Calculated properties

Calculations on a two-dimensional crystal of RuOCl₂ (-1% biaxial strain in its plane) with PBE (remark: without LO-TO splitting) yield a top optical phonon of 844 cm-1.
Calculations on CrMoN₂ [P4/mmm] with SevenNet-l3i5 (machine-learned potential) (remark: without LO-TO splitting) yield a top optical phonon of 487 cm-1.
With PBEsol, we obtain for AsGa₂AlSb₄ [P4̄m2] (remark: without LO-TO splitting) a top optical phonon of 314 cm-1.
Calculations on Y₂MnCoPb₂ [P4̄m2] with MACE-MPA-0 (machine-learned potential) (remark: without LO-TO splitting) yield a top optical phonon of 179 cm-1.
Calculations on Ga₅ScN₆ [P3m1] with PET-OMAD-S+D3(BJ) (machine-learned potential) (remark: without LO-TO splitting) yield a top optical phonon of 727 cm-1.
With PBE, we obtain for Na₂Se (sodium selenide) [P6₃/mmc] (at 0.5 GPa) (remark: without LO-TO splitting) a top optical phonon of 230 cm-1.
Calculations on gamma-tin nitride with MACE-MPA-0 (machine-learned potential) (remark: without LO-TO splitting) yield a top optical phonon of 646 cm-1.
In the lab, CuAlO2 (rhombohedral delafossite, R-3m) shows a highest zone-centre phonon of 767.2 cm⁻¹ (Raman spectroscopy). Calculations on 2H-copper aluminum oxide [P6₃/mmc] with PBEsol (remark: without LO-TO splitting) yield a top optical phonon of 835 cm-1.
Experimentally, Si (Fd-3m) at ambient pressure has a highest zone-centre phonon of 520 cm⁻¹ (Raman scattering). With SCC-DFTB (tight binding), we obtain for BC8 silicon (at 1.5 GPa) (remark: without LO-TO splitting) a top optical phonon of 474 cm-1.
Calculations on La₂YAlO₆ [P3m1] with PBE (remark: without LO-TO splitting) yield a top optical phonon of 714 cm-1.
With PBEsol, we obtain for TiN (titanium nitride) (-0.75% uniaxial strain along [111]) (remark: without LO-TO splitting) a top optical phonon of 542 cm-1.
Calculations on zinc-blende FeN [F-43m] (-1.2% biaxial strain in the (001) plane) with PBEsol (remark: without LO-TO splitting) yield a top optical phonon of 670 cm-1.
Calculations on ordered PbZr₀.₅Ti₀.₅O₃ [P4/mmm] with PBE (remark: without LO-TO splitting) yield a top optical phonon of 763 cm-1.
With EAM (force field), we obtain for fluorite-type Al₂Cu (+1.5% biaxial strain in the (001) plane) (remark: without LO-TO splitting) a top optical phonon of 320 cm-1.
Calculations on rutile cobalt(II) fluoride with PBE+U (remark: without LO-TO splitting) yield a top optical phonon of 510 cm-1.
With PET-OMAD-S (machine-learned potential), we obtain for Ta3VC4 [P21/m] (remark: without LO-TO splitting) a top optical phonon of 729 cm-1.
Calculations on ordered In₀.₂Ga₀.₈As [R3m] with PBE (remark: without LO-TO splitting) yield a top optical phonon of 259 cm-1.
With SevenNet-0 (machine-learned potential), we obtain for PtRuNi₂Si₄ [Pm] (remark: without LO-TO splitting) a top optical phonon of 363 cm-1.
Calculations on a two-dimensional crystal of MoReS₄ (-0.8% biaxial strain in its plane) with PBE (remark: without LO-TO splitting) yield a top optical phonon of 405 cm-1.
With PBEsol, we obtain for ThP₂C [R3̄m] (on the lattice of ThB2C) (remark: without LO-TO splitting) a top optical phonon of 1944 cm-1.
Calculations on lithium niobite (LiNbO₂) with PBE (remark: without LO-TO splitting) yield a top optical phonon of 686 cm-1.
Calculations on Pb₆C₅Ge [P3m1] with SevenNet-0 (machine-learned potential) (remark: without LO-TO splitting) yield a top optical phonon of 525 cm-1.
Calculations on CdPbSeTe [P3m1] with PBE (remark: without LO-TO splitting) yield a top optical phonon of 156 cm-1.
With MACE-MPA-0 (machine-learned potential), we obtain for ordered W₀.₅Mo₀.₅Ge₀.₇₅Si₁.₂₅ [Pm] (remark: without LO-TO splitting) a top optical phonon of 364 cm-1.